Simulation summary

CaMnPH in P6₃mc was studied in WC (remark: not the ground state), where its DOS within ~0.2 eV of E_F equals 0.455 states/eV per atom, its spin polarization near the Fermi level equals 3.78 % and its largest single-site spin moment (m_max) equals 3.323 μ_B.

La₂ZrO₂ in I4/mmm was studied in v2-sregTM, where its DOS within ~0.2 eV of E_F equals 1.671 states/eV per atom.

Within DFT-r2SCAN, Pd₂Ge in P4/nmm ((001)-plane biaxial strain: +2.4%) is found to have a DOS within ~0.2 eV of E_F of 0.200 states/eV per atom, a ΔE vs. the undeformed cell of 11.83 meV atom⁻¹ and an avg. in-plane stress (+ = tension) of 4.865 GPa.

Within DFT (LDA), Ga₂NAs in R3m (+1.6% equibiaxial strain in (0001), other strain components zero) is found to have a DOS within ~0.2 eV of E_F of 0.128 states/eV per atom, a ΔE vs. the undeformed cell of 5.934 meV atom⁻¹ and an avg. in-plane stress (+ = tension) of 3.449 GPa.

Within r2SCAN+D3(BJ), Pt₃Se₄Te₂ in Cm (under 1.5 GPa) is found to have a DOS within ~0.2 eV of E_F of 0.292 states/eV per atom.

Mg3HgAu2 in P4/mmm (on the lattice of Mg3IrAu2) was studied in DFT-HSE06, where its DOS within ~0.2 eV of E_F equals 0.217 states/eV per atom.

In₄SbSe₃ in I4/mmm ((001)-plane biaxial strain: +0.5%) was studied in DFT (LDA), where its DOS within ~0.2 eV of E_F equals 0.368 states/eV per atom.

Within DFT-HSE06, Ti₃MoSi₄ in Pmmm ((001)-plane biaxial strain: +3%) is found to have a DOS within ~0.2 eV of E_F of 0.294 states/eV per atom.

Co₂NiSn in P4/mmm was studied in DFT-PBEsol, where its DOS within ~0.2 eV of E_F equals 1.317 states/eV per atom, its ⟨v_F⟩ equals 1.571 10⁵ m/s, its spin polarization near the Fermi level equals -77.92 %, its largest single-site spin moment (m_max) equals 1.013 μ_B, its magnetocrystalline anisotropy per atom (positive favours an easy axis over an easy plane) equals -0.099 meV atom⁻¹ and its magnetocrystalline anisotropy constant K (K > 0 for an easy axis) equals -1.274 MJ/m³.

Ni₇Ge in P-6m2 ((0001)-plane biaxial strain: +3.6%) was studied in DFT-r2SCAN, where its DOS within ~0.2 eV of E_F equals 1.303 states/eV per atom, its spin polarization near the Fermi level equals -69.08 % and its largest single-site spin moment (m_max) equals 0.819 μ_B.

Within TPSS, SnGe₃Pb₆ in I-4m2 is found to have a DOS within ~0.2 eV of E_F of 0.212 states/eV per atom.

ScPd₂Ga₇ in I4/mmm was studied in DFT-PBEsol, where its DOS within ~0.2 eV of E_F equals 0.273 states/eV per atom.

SnInO4 in I-4m2 (-3.6% biaxial strain in the (110) plane) was studied in AM05, where its DOS within ~0.2 eV of E_F equals 1.117 states/eV per atom.

RbKHgSb in P-6m2 was studied in DFT-PBEsol, where its DOS within ~0.2 eV of E_F equals 0.625 states/eV per atom.

Within DFT-r2SCAN, Ru₃Al₂Si in Cmmm ((100)-plane biaxial strain: +4.5%) is found to have a DOS within ~0.2 eV of E_F of 0.595 states/eV per atom, a ΔE vs. the undeformed cell of 64.85 meV atom⁻¹ and an avg. in-plane stress (+ = tension) of 16.53 GPa.

HfNb₃N₂ in P4mm was studied in rSCAN, where its DOS within ~0.2 eV of E_F equals 0.635 states/eV per atom.

Within DFT-r2SCAN, hexagonal FeGe in P6/mmm (+3% uniaxial strain along [0001]) is found to have a DOS within ~0.2 eV of E_F of 0.510 states/eV per atom, a spin polarization near the Fermi level of 0.41 %, a largest single-site spin moment (m_max) of 2.423 μ_B, a ΔE vs. the undeformed cell of 8.378 meV atom⁻¹ and a uniaxial tensile stress (negative in compression) of 5.909 GPa. In the lab, unstrained FeGe (P6/mmm) shows an ordered moment of 1.6 μB (single crystal, for Fe, 4.2 K, single-crystal neutron diffraction).

Within DFT-r2SCAN, Ag₆In₂SnSb in P-6m2 is found to have a DOS within ~0.2 eV of E_F of 0.360 states/eV per atom.

zinc telluride in P6₃/mmc was studied in AM05, where its DOS within ~0.2 eV of E_F equals 0.289 states/eV per atom and its ⟨v_F⟩ equals 5.482 10⁵ m/s.

Within WC, Cu₃In₂Bi in Amm2 (under 10 GPa) is found to have a DOS within ~0.2 eV of E_F of 0.321 states/eV per atom.

La₃Al₂In₄ in C2/m was studied in DFT-PBEsol, where its DOS within ~0.2 eV of E_F equals 0.480 states/eV per atom.

Within DFT-r2SCAN, Ta₃In₂ in R-3m (under 2 GPa) is found to have a DOS within ~0.2 eV of E_F of 0.561 states/eV per atom.

VW₂S₆ in Cm was studied in vdW-DF (remark: doubtful: the average over energy may be far from the value at the Fermi level itself, and can even change the other way), where its DOS within ~0.2 eV of E_F equals 0.364 states/eV per atom.

Within HISS, Fe7Ni3 in C2/m (+2% uniaxial strain along [001], other dimensions held) (remark: doubtful: the cells may be in different spin or electronic states, so their differences needn't come from the stated change) is found to have a DOS within ~0.2 eV of E_F of 0.266 states/eV per atom, a spin polarization near the Fermi level of -27.53 % and a largest single-site spin moment (m_max) of 3.259 μ_B.